Calculations on the 2H delafossite copper indium oxide(11-20) surface (8.4 Å thick film) with LDA yield a VBM depth below vacuum of 5.06 eV.

Calculations on a (1 1 0)-oriented surface of sinoite (disilicon dinitride oxide) (9.4 Å thick film) with PBEsol yield a VBM depth below vacuum of 6.74 eV.

With PBE+D3(BJ), we obtain for a nanosheet of HfSn<sub>2</sub>S<sub>5</sub>Se (Cm, no. 8) (2L) a VBM depth below vacuum of 6.14 eV.

With HSE06@PBE, we obtain for a sheet of HfZrS4 (P2/m) (2 layers) a VBM depth below vacuum of 6.88 eV.

With PBEsol, we obtain for the Sc<sub>2</sub>InAlN<sub>4</sub>(11-20) surface (R-3m, no. 166) (4.7 Å thick film) a VBM depth below vacuum of 3.88 eV.

With MS2, we obtain for the zinc-blende gallium(III) phosphide(1 1 0) surface (9.6 Å thick film) a VBM depth below vacuum of 5.58 eV. As measured, it has an ionisation energy of 6.01 eV ((110) face).

With PBE, we obtain for the CdZnSb<sub>3</sub>I(0 1 0) surface (Cc, no. 9) (5.0 Å thick film) a VBM depth below vacuum of 4.15 eV.

With PBE+D3, we obtain for the Si<sub>2</sub>GeSn(11-20) surface (R3m, no. 160) (H-passivated thin film, t = 8.3 Å) a VBM depth below vacuum of 4.62 eV.